We ran PBE+U on Mn2GdSrO6 (space group Cmmm) and found that its net moment is 1.40 μB/atom.
When NiLiF4 (space group Cmmm) is calculated with r²SCAN, the net moment is 0.17 μB/atom.
When VTiO4 (space group P-421m) (uniaxial [001] strain of -3%, laterally clamped) is calculated with WC, the net moment is 0.16 μB/atom.
When CrFeLuO4 (space group R3m) (uniaxial [0001] strain of +3.6%, laterally clamped) is calculated with GGA-PBE, the net moment is 1.07 μB/atom.
We ran LDA on cubic perovskite rubidium cobalt fluoride and found that its net moment is 0.00 μB/atom.
When chromium(III) telluride (Cr2Te3) (space group R-3) is calculated with HSE, the net moment is 0.02 μB/atom. As measured, Cr2Te3 (P-31c) has a net moment of 0.8 μB/atom (from magnetisation measurements).
When In3AuNi2Sr (space group Pmmn) is calculated with GGA-PBE, the net moment is 0.00 μB/atom.
When Al2CoFeAs2 (space group R-3m) (-1% isotropic strain within the (11-20) plane) is calculated with GGA-PBE, the net moment is 0.05 μB/atom.